Q: What does DD-RSH-CAM with spin-orbit coupling give for tetragonal Rb2SeI2Cl4 (I4/m)?
A: The calculated energy band gap is 2.5 eV.

Task: estimate the DFT-r2SCAN result for orthorhombic Cu2SiSeS2 (Imm2).
Answer: calculated energy band gap 0.5 eV

Q: What does r2SCAN+rVV10 give for hexagonal NaNbS2 (P-6m2)?
A: The calculated energy band gap is 0.7 eV.

Task: estimate the DFT-HSE06 result for HeCa2Si (Fm-3m).
Answer: calculated energy band gap 2.3 eV

Task: estimate the HSE06+D3 result for orthorhombic GaTeCl (Pnnm).
Answer: calculated energy band gap 3.0 eV

Q: What does r2SCAN+rVV10 give for In2SiF6 (C2/m)?
A: The calculated energy band gap is 3.5 eV.

Experimentally, Tl2Te3 (C2/c) has a band gap of 0.7 eV.
Q: What does DFT-HSE06 give for monoclinic Tl2Te3 (dithallium tritelluride) (Cc)?
A: The calculated energy band gap is 0.7 eV.

Task: estimate the DFT-HSE06 result for La(CN2)F (P63/mmc).
Answer: calculated energy band gap 3.9 eV

Q: What does DFT-PBEsol give for cubic AcPt3 (Pm-3m)?
A: The calculated energy band gap is 0.0 eV.

Q: What does HSE06 with spin-orbit coupling give for rhombohedral SrThN2 (R-3m)?
A: The calculated energy band gap is 1.5 eV.

Q: What does DFT-r2SCAN give for trigonal Pb5Zn8S8 (P3m1)?
A: The calculated energy band gap is 0.0 eV.

Task: estimate the DD-r2SCANH with spin-orbit coupling result for spinel Y2CdS4.
Answer: calculated energy band gap 2.6 eV

Task: estimate the DFT-r2SCAN result for monoclinic KInS2 (C2/c).
Answer: calculated energy band gap 2.7 eV

Q: What does rev-vdW-DF2 give for trigonal BiPoI (P-3m1)?
A: The calculated energy band gap is 0.6 eV.

Experimentally, MoO3 (α) has a band gap of 3.0 eV (approximate, reported values vary from 2.7 to 3.2 eV).
Q: What does DD-r2SCANH with spin-orbit coupling give for monoclinic MoO3 (molybdenum trioxide) (Cc)?
A: The calculated energy band gap is 4.0 eV.

Q: What does DFT-HSE06 give for CsGeIBr2 (Amm2)?
A: The calculated energy band gap is 1.1 eV.

Task: estimate the DFT-r2SCAN result for monoclinic KNa2B3O6 (P21/c).
Answer: calculated energy band gap 5.0 eV

In experiments on NaNbO3 (Pbcm), the band gap is 3.4 eV (approximate typical value).
Task: estimate the DFT-HSE06 result for NaNbO3 (R3m).
Answer: calculated energy band gap 3.8 eV

Measurements on ZrNiSn (F-43m) find a band gap of 0.46 eV (activation of high-temperature resistivity).
Q: What does DFT-r2SCAN give for half-Heusler ZrNiSn (F-43m)?
A: The calculated energy band gap is 0.6 eV.

Task: estimate the DFT-HSE06 result for triclinic In4Te4SeS (P1).
Answer: calculated energy band gap 1.7 eV

Q: What does DFT-HSE06 give for Rb2CuSb (Cmcm)?
A: The calculated energy band gap is 1.7 eV.

Task: estimate the DFT-r2SCAN result for monoclinic Ho3SbO3 (C2/m) (remark: 4f levels left out).
Answer: calculated energy band gap 0.7 eV

Task: estimate the DFT-r2SCAN result for rhombohedral Sc2ZrB4H2 (R-3m).
Answer: calculated energy band gap 0.0 eV

Task: estimate the DFT-HSE06 result for double perovskite Ba2LuNbO6.
Answer: calculated energy band gap 4.5 eV

In the lab, LaGaO3 (Pnma) shows a band gap of 4.4 eV.
Task: estimate the DD-r2SCANH with spin-orbit coupling result for rhombohedral lanthanum gallate.
Answer: calculated energy band gap 6.4 eV

Q: What does r2SCAN+rVV10 give for Cu2Ga2Te3S (C2)?
A: The calculated energy band gap is 0.8 eV.

Q: What does DFT-r2SCAN give for orthorhombic distrontium silicide?
A: The calculated energy band gap is 0.6 eV.

Q: What does DFT-HSE06 give for trigonal Pb3I2Cl4 (P-3m1)?
A: The calculated energy band gap is 3.3 eV.

Q: What does DFT-HSE06 give for orthorhombic NaDyTi2O6 (Pmc21) (remark: 4f levels left out)?
A: The calculated energy band gap is 4.5 eV.

Task: estimate the DFT-HSE06 result for FePtP4 (P21/c).
Answer: calculated energy band gap 0.0 eV

Q: What does DFT-r2SCAN give for tetragonal Re2Al3Si (P4mm)?
A: The calculated energy band gap is 0.0 eV.

Q: What does DFT-r2SCAN give for tetragonal ThCo2B2C (I4/mmm)?
A: The calculated energy band gap is 0.0 eV.